Calculated properties

Within HSE06, the point defect Ti_In in WZ InP (1 in 24) is found to have a calculated HOMO-LUMO gap of 1.541 eV, a M_tot per cell of 1 μB and a maximum local spin moment of 0.857 μB. Within r²SCAN+SOC, SnPt2Sr5 in I4/mcm (remark: doubtful: it includes the strain energy of another functional's geometry) is found to have a formation enthalpy of -0.76 eV atom⁻¹. Within r²SCAN+rVV10, the neutral point defect v_In in ordered In0.25Ga0.75Se0.5S0.5 in P-3m1 (48-atom cell, from the pure elements) (remark: doubtful: it includes the strain energy of another functional's geometry) is found to have a ΔEf of 3.12 eV. The (010) surface of LiLa2SbO6 in P21/c (11.5 Å film) was studied in vdW-DF-cx, where its calculated electronic band gap equals 2.59 eV. Al3Ni2IrY3 (10-10) in P-62m (6.0 Å film) was studied in r2SCAN, where its density of electronic states g(E) within roughly 0.2 eV on either side of the Fermi level equals 0.697 states/eV per atom. Cu substituting for Ni in Ba3NiO4 in R-3c (1 in 4) was studied in AK13, where its M_tot per cell equals 7.001 μB and its maximum local spin moment equals 1.406 μB. Within PBEsol, the point defect Co_Fe in FeRuSi in Cmcm (12.5% Co) is found to have a cell parameter a of 3.793 Å, a b of 8.150 Å, a length of lattice vector c of 4.648 Å, a mean dopant–neighbour distance over the 12 closest atoms of 2.555 Å and a per-atom volume change ΔV/V0 of -0.188 %. Within PBEsol, the neutral point defect v_Al in ordered Sc0.5Ga0.25Al0.25N in I-4 (32-atom cell) is found to have a M_tot per cell of 1 μB and a maximum local spin moment of 0.166 μB. Within HISS, a free-standing 2D crystal of Pt2TaS2Se4 in Cm (1 layer) is found to have a calculated electronic band gap of 0.00 eV. Within HISS, ordered Cd0.6Hg0.4S0.8Se0.2 (100) in I-4m2 (8.3 Å film) is found to have an ionization potential of 6.40 eV. CrRbI3 (100) in C2/m (6.8 Å film) was studied in HSE06, where its maximum local spin moment equals 3.837 μB. Within PBEsol, ordered Al0.5In0.125Ga0.375N in Cm (remark: doubtful: it relaxed to a cell whose proportions differ from the given one's by over 8%) is found to have a formation energy referenced to the P3m1 phases of AlGaN2 and AlInN2 of 9.186 meV per atom. RhMoZrHf in F-43m was studied in SCAN+rVV10, where its density of electronic states g(E) within roughly 0.4 eV on either side of the Fermi level equals 0.801 states/eV per atom. The (110) surface of MgYAuAg in F-43m (4.9 Å film) was studied in HSE12+SOC, where its density of electronic states g(E) within roughly 0.2 eV on either side of the Fermi level equals 0.611 states/eV per atom. Au2RbPSe4 (100) in I222 (12.8 Å film) was studied in TM, where its ionization potential equals 4.90 eV. Sn2MoO6 (001) in P42/mnm (14.6 Å film) was studied in PBEsol, where its density of electronic states g(E) within roughly 0.2 eV on either side of the Fermi level equals 0.236 states/eV per atom, its spin polarisation in the vicinity of the Fermi level equals 19.82 % and its maximum local spin moment equals 0.886 μB. Heusler GaMnCo2 in Fm-3m was studied in WC, where its density of electronic states g(E) within roughly 0.4 eV on either side of the Fermi level equals 0.667 states/eV per atom, its spin polarisation in the vicinity of the Fermi level equals 62.06 % and its maximum local spin moment equals 2.577 μB. When it is measured, the ordered moment is 3 μB (L21, for Mn). The point defect Au_Zn in Ga2ZnTi5 in C2/m (1 in 4) was studied in r2SCAN, where its density of electronic states g(E) within roughly 0.4 eV on either side of the Fermi level equals 0.919 states/eV per atom. Within PBEsol, the neutral point defect La_i in Al3ZnAg4La2 in C222 (30-atom cell) is found to have a maximum host-atom displacement of 2.032 Å. Within r²SCAN+rVV10, a free-standing 2D crystal of Bi2S2Te in R-3m (3 layers) is found to have a calculated electronic band gap of 1.44 eV. SnLi6Si2F18 in P3 was studied in r2SCAN, where its conduction-band effective mass equals 1.56 m_e. A free-standing 2D crystal of Cd2MgCl6 in C2/m (3 layers) was studied in r²SCAN+D3(BJ), where its energy of cleavage equals 0.21 J/m2. Within HSE06, In5ZnCa in P4/mmm is found to have a density of electronic states g(E) within roughly 0.4 eV on either side of the Fermi level of 0.369 states/eV per atom. SnAg4Au4 in I4/mmm was studied in PBEsol, where its K0 equals 131 GPa. PtLaGe3 in I4mm was studied in SevenNet-l3i5 (machine-learned potential) (remark: without LO-TO splitting), where its highest Γ-point phonon frequency equals 236 1/cm. Within HSE06, the point defect P_Se in ordered MoSe0.5Te1.5 in P2/m (1 in 4) (remark: doubtful: a missing or small moment may come from starting with too little spin, or none) is found to have a calculated HOMO-LUMO gap of 0.000 eV, a M_tot per cell of 0.000 μB and a maximum local spin moment of 0.000 μB. Within HISS, Pt2Co (100) in I4/mmm (6.7 Å film) is found to have a magnetization M of 0.96 μB/atom. Within r²SCAN+D3(BJ), the neutral point defect v_S (site 2 of 2) in Pt3TeS2Se3 in Cm (27-atom cell, from the pure elements) is found to have a ΔEf of 1.89 eV. EuLi2GeS4 (100) in I-42m (6.5 Å film) was studied in HSE06, where its calculated electronic band gap equals 2.33 eV. When bulk EuLi2GeS4 (I-42m) is measured, the band gap is 2.54 eV. BiSn2Ag (001) in Cmcm (17.1 Å film) was studied in HSE06, where its electron work function equals 4.10 eV. P substituting for O (site 4 of 5) in RbLaW2O8 in C2/m (1 in 16) was studied in r2SCAN (remark: doubtful: differences from other cells or methods may come from unequal k-meshes, smearings or other settings), where its maximum local spin moment equals 0.382 μB. Within PBEsol+DMFT, Cu2NiCo4 in C2/m is found to have a maximum PM-phase persistent d-shell moment of 0.925 μB, a highest instantaneous on-site magnetic moment of the d electrons of 1.632 μB and a quasiparticle mass enhancement factor m*/mb of 2.401.